BaAl2O4 (P6322), -1.5% uniaxial strain along [1-100] / HSE06 / unit-cell parameter a: 5.157 Å / lattice parameter c: 8.903 Å / D_calc: 4.092 g cm⁻³ / average nearest-neighbor distance ⟨dNN⟩: 1.906 Å / shortest Ba–X distance (X in the first shell): 2.873 Å / longest Ba–X distance (X = first-shell neighbor): 3.007 Å; vs observed: unstrained BaAl2O4 (P63): density = 3.99 g/cm³; unstrained BaAl2O4 (hexagonal, P6322): a = 5.218 Å (subcell; superstructure doubles a, X-ray diffraction)
Cd2Hg2ZnSe5 (Cm) / r²SCAN / unit-cell parameter a: 14.19 Å / b: 4.272 Å / lattice parameter c: 10.50 Å / D_calc: 6.498 g cm⁻³ / average nearest-neighbor distance ⟨dNN⟩: 2.580 Å / β (conventional cell): 119.2 °
tungsten telluride (WTe2) (R3m), under biaxial strain of +1.5% in the (0001) plane / r²SCAN+rVV10 / unit-cell parameter a: 3.602 Å / lattice parameter c: 21.28 Å / D_calc: 9.149 g cm⁻³ / average nearest-neighbor distance ⟨dNN⟩: 2.736 Å / shortest W–X distance (X in the first shell): 2.736 Å / longest W–X distance (X = first-shell neighbor): 2.737 Å; vs observed: unstrained WTe2 (Pmn21): density = 9.4 g/cm³
Ca3SSe2 (P-3m1), at p = 1 GPa / r²SCAN / unit-cell parameter a: 4.121 Å / lattice parameter c: 10.10 Å / D_calc: 3.468 g cm⁻³ / average nearest-neighbor distance ⟨dNN⟩: 2.904 Å / shortest Se–X distance (X in the first shell): 2.937 Å / longest Se–X distance (X = first-shell neighbor): 2.938 Å
layered hexagonal MgMoN2, under biaxial strain of +1.6% in the (11-20) plane / r²SCAN / unit-cell parameter a: 2.941 Å / lattice parameter c: 10.69 Å / D_calc: 6.221 g cm⁻³ / average nearest-neighbor distance ⟨dNN⟩: 2.135 Å / shortest N–X distance (X in the first shell): 2.124 Å / longest N–X distance (X = first-shell neighbor): 2.190 Å; vs observed: unstrained MgMoN2 (P63/mmc): a = 2.924 Å (powder XRD)
RuPdO4 (Cmmm) / r²SCAN / unit-cell parameter a: 6.333 Å / b: 6.381 Å / lattice parameter c: 3.152 Å / D_calc: 7.080 g cm⁻³ / average nearest-neighbor distance ⟨dNN⟩: 1.931 Å / mean Pd–neighbor distance (6 nearest neighbors): 2.019 Å
LiNbO3-type ZnSnO3 (R3c), +1% biaxial strain in the (11-20) plane / r²SCAN / unit-cell parameter a: 5.298 Å / lattice parameter c: 14.16 Å / D_calc: 6.780 g cm⁻³ / average nearest-neighbor distance ⟨dNN⟩: 2.005 Å / shortest Sn–X distance (X in the first shell): 2.042 Å / longest Sn–X distance (X = first-shell neighbor): 2.116 Å; vs observed: unstrained ZnSnO3 (R3c): a = 5.262, c = 14.003 Å (powder)
H3OBr (R3m) / HSE06+D3 / unit-cell parameter a: 5.036 Å / D_calc: 2.397 g cm⁻³ / average nearest-neighbor distance ⟨dNN⟩: 1.224 Å; vs observed: a = 5.058 Å (single crystal, 91 K, hexagonal axes, X-ray diffraction), density = 2.497 g/cm³ (single crystal, 91 K, X-ray density, X-ray diffraction)